crystal & space group & system & functional & result & expt. \\
\hline
AlGaInN₃ & P3m1, #156 & (112̄0) plane strained biaxially by -0.75% & PET-OMat-S (machine-learned potential) & average volume per atom 10.3 Å^3/atom & - \\
β′-ZnAg & Pm3̄m, #221 & ε_[111] = +2%, uniaxial & PBEsol & average volume per atom 15.3 Å^3/atom & unstrained ZnAg (Pm-3m): volume 15.72 Å³/atom (diffraction) \\
PtSe & Fm3̄m, #225 & - & PET-OMAD-S (machine-learned potential) & average volume per atom 17.7 Å^3/atom & - \\
ordered In₀.₅Ga₁.₅O₃ & R3, #146 & +2% biaxial strain in (0001), no Poisson relaxation & PBEsol & CBM effective mass 0.18 m_e & - \\